Computed values

Compound, Space group, System, Theory, Remark, Result, measured
AuNbTi, "P4/nmm, #129", "+2.4% strain along the [100] axis, no transverse cell relaxation", r2SCAN, -, "density of states within about 0.2 eV of the Fermi level 0.879 states/eV per atom; energy relative to the unstrained cell 6.221 meV/atom; uniaxial stress, positive in tension 4.841 GPa", -
Ca5O6Sr, "C2/m, #12", -, MACE-MPA-0+D3(BJ) (machine-learned potential), -, bulk modulus 110 GPa, -
Ga3NP2, Imm2, +0.8% biaxial strain in the (001) plane, PBEsol, -, volume 16.9 Å³ per atom, -
MoPt2-type VPt2, Immm, +2% biaxial strain in the (001) plane, r2SCAN, -, "density of states within about 0.2 eV of the Fermi level 0.709 states/eV per atom; mean Fermi velocity 4.566 10⁵ m/s; energy relative to the unstrained cell 16.55 meV/atom; mean in-plane stress, positive in tension 8.839 GPa", -
Rh3Ga, Pm-3m, -, r2SCAN, -, "density of states within about 0.2 eV of the Fermi level 0.999 states/eV per atom; mean Fermi velocity 3.052 10⁵ m/s; Drude plasma energy (mean over directions) 5.143 eV; resistivity times mean free path, ρλ (mean over directions) 8.184 10⁻¹⁶ Ω m²", -
As2Ga2In5P5, "R3m, #160", -, r²SCAN+D3(BJ)-ATM, -, hole mass (harmonic mean over directions) 0.191 m_e, -
Hf2S3Se3Ti, "P1, #1", -, PET-OMAD-S+D3(BJ) (machine-learned potential), -, volume 20.3 Å³ per atom, -
Au3AlGa2O6, C2/m, -, PBEsol, -, elastic Debye temperature 371.0 K, -
ordered Mg0.2Zn0.8Te, "I-4m2, #119", -, RS-DDH+SOC, -, calculated band gap 2.04 eV, -
NaO6PbScTi, "R3, #146", -, PBEsol, -, shear modulus (Hill average) 61.13 GPa; Young's modulus (Hill average) 159.5 GPa; elastic constant C11 249.0 GPa; elastic constant C12 113.9 GPa; elastic constant C13 79.50 GPa; elastic constant C33 196.1 GPa, -
IrNiW2, "Pmmm, #47", -, PET-OMat-S (machine-learned potential), -, bulk modulus 282 GPa, -
scheelite-type YVO4, I41/a, -, mBEEF, -, volume 12.0 Å³ per atom, YVO4 (I41/amd): volume 13.28 Å³/atom (diffraction)
F2O6Sb2Ti, "P-3, #147", -, MS1, doubtful, mean electron mass 1.34 electron masses, -
Sc3Pt2Mg, P4/mmm, -, HSE06, -, volume 19.3 Å³ per atom, -
titanium disulfide, "P4_2/mnm, #136", under an applied pressure of 4 GPa, GFN1-xTB (tight binding), doubtful: it relaxed to a cell whose proportions differ from the given one's by over 8%, volume 17.4 Å³ per atom, TiS2 (C2/m) at ambient pressure: volume 39.12 Å³/atom (diffraction)
Mo5Ta, "Cmmm, #65", (001)-plane biaxial strain: +1%, r²SCAN+SOC, -, "density of states within about 0.2 eV of the Fermi level 0.478 states/eV per atom; energy relative to the unstrained cell 4.344 meV/atom; mean in-plane stress, positive in tension 4.132 GPa", -
C2CaN2Se2, "C2/c, #15", -, r2SCAN, without LO-TO splitting, top optical phonon 2074 cm⁻¹, -
gallium arsenide, "P4_2/mnm, #136", (001)-plane biaxial strain: +3.6%, Tersoff (force field), -, "energy relative to the unstrained cell 14.71 meV/atom; mean in-plane stress, positive in tension 2.866 GPa", -
Ba4CuO6Pd, "C2/m, #12", -, r2SCAN, -, mean distance from the Pd site to its 4 nearest neighbours 2.083 Å, -
AuSbS2, Pnma, -, LDA, -, energy of formation -0.15 eV per atom, -
germanium disulfide, "I-42d, #122", under an applied pressure of 4 GPa, LDA, -, calculated band gap 1.41 eV, "GeS2 (amorphous) at ambient pressure: optical gap 3.07 eV (298 K, Tauc gap)"
Ge2Hf2NiPt, "P-4m2, #115", -, r2SCAN, -, density 11.71 g/cm³; mean distance to the nearest neighbour 2.560 Å; lattice constant a 4.213 Å; lattice constant c 6.042 Å; mean distance from the Hf site to its 10 nearest neighbours 2.833 Å, -
HgMn4S2Te3, "R3m, #160", -, MACE-MPA-0 (machine-learned potential), not the ground state, lowest optical phonon at the zone centre (negative if imaginary) 22.18 cm⁻¹, -
AgCa4Mg, "P4/mmm, #123", -, MACE-MPA-0 (machine-learned potential), -, energy of formation -0.14 eV per atom, -
Ca2CuPt3, "R-3m, #166", -, optB86b-vdW, -, energy of formation -0.84 eV per atom, -
Cu3Au-type MnNi3, -, (001)-plane biaxial strain: -0.8%, HSE06, without LO-TO splitting, top optical phonon 295 cm⁻¹, -
K2Na2MgZn3P4, Fmm2, +1% uniaxial strain along [100], PBEsol, -, "energy relative to the unstrained cell 0.507 meV/atom; uniaxial stress, positive in tension 0.761 GPa", -
MgScY2, "P4mm, #99", -, PBEsol, -, elastic Debye temperature 245.9 K, -
ordered Sc0.5In0.5Zr2N3, "C2/m, #12", -, HISS, -, calculated band gap 0.00 eV, -
ordered PbSi0.5Ge1.5, "Cm, #8", -, PET-OMAD-S (machine-learned potential), -, volume 27.7 Å³ per atom, -
Li2PbBr4, C2/m, -, PBEsol, -, bulk modulus 9 GPa, -
HgCN2, R-3m, -, PBEsol, -, volume 13.9 Å³ per atom, HgCN2 (P21/c): volume 15.25 Å³/atom (diffraction)